compound	symmetry	functional	remark	result	lab value
Na<sub>2</sub>SO<sub>4</sub> (sodium sulphate)	#82	DFT-r2SCAN	without LO-TO splitting	highest Γ-point phonon frequency 1099 cm⁻¹	Na2SO4 (thenardite, Fddd): highest zone-centre phonon 1154 cm⁻¹ (Raman spectroscopy)
Li-Sr-Bi compound LiSrBi	#187	DFT-HSE06	-	ΔE<sub>f</sub> -0.87 eV/atom	-
Pd-Au-Al compound PdAuAl<sub>4</sub>	#141	r2SCAN, for the best-conducting or the mean polarisation	-	lowest plasmon energy (best-conducting or mean polarization) 2.54 eV	-
lithium sulfide Li<sub>4</sub>S	#141	r2SCAN+rVV10	-	formation energy ΔE<sub>cp</sub> relative to the most competing phases 111 meV/atom	-